Computed values

Within PBE, a sheet of VS2 is found to have a unit cell dimension a of 3.181 Å, an average distance from each atom to its closest neighbor of 2.366 Å and a vertical height h between the lowest and highest atoms of 2.982 Å.
Within PBE, Ga$_{3}$As$_{2}$Sb (P3m1) (+1% (0001) biaxial strain) is found to have a unit cell dimension a of 4.223 Å, a unit-cell parameter c of 20.39 Å, a calculated density of 5.071 g/cm3, an average distance from each atom to its closest neighbor of 2.524 Å, a shortest bond length from Sb to its first coordination sphere of 2.629 Å and a longest Sb–X distance (X = first-shell neighbor) of 2.692 Å.
Within rev-vdW-DF2, Sr$_{2}$Sn$_{2}$As$_{3}$Cl$_{3}$ (Cm) is found to have a unit cell dimension a of 15.67 Å, a calculated density of 4.462 g/cm3 and a conventional-cell β of 113.3 degrees.
Within PBEsol, K$_{3}$W$_{4}$O$_{12}$ (Im-3m) (8 GPa) is found to have a unit cell dimension a of 7.688 Å, a calculated density of 7.635 g/cm3, an average distance from each atom to its closest neighbor of 2.046 Å, a shortest bond length from O to its first coordination sphere of 1.922 Å, a longest O–X distance (X = first-shell neighbor) of 1.922 Å and a volume change of -3.219 %.
Tm$_{2}$Ni$_{2}$Sn (P4/mbm) was studied in PBE, where its unit cell dimension a equals 7.291 Å and its unit-cell parameter c equals 3.604 Å. As measured, it has a = 7.252 Å (X-ray diffraction).
Li$_{2}$BiVO$_{6}$ (P4/m) (6 GPa) was studied in PBE, where its unit cell dimension a equals 5.298 Å, its unit-cell parameter c equals 3.938 Å, its calculated density equals 5.556 g/cm3, its average distance from each atom to its closest neighbor equals 1.985 Å and its mean bond length between the V site and its 6 nearest neighbours equals 1.893 Å.
Within PBE, TiMoRu$_{2}$ (P4/mmm) (+3% [001] uniaxial strain) is found to have a unit cell dimension a of 2.958 Å, a unit-cell parameter c of 6.783 Å, a calculated density of 9.680 g/cm3, an average distance from each atom to its closest neighbor of 2.659 Å, a shortest bond length from Mo to its first coordination sphere of 2.765 Å and a longest Mo–X distance (X = first-shell neighbor) of 3.392 Å.
Within r2SCAN, Ta5NbC2N4 (Cm) (-1.5% uniaxial strain along [001]) is found to have a unit cell dimension a of 10.49 Å, a b of 5.860 Å, a unit-cell parameter c of 5.169 Å, a calculated density of 12.88 g/cm3, an average distance from each atom to its closest neighbor of 2.086 Å and a shortest bond length from Ta to its first coordination sphere of 2.044 Å.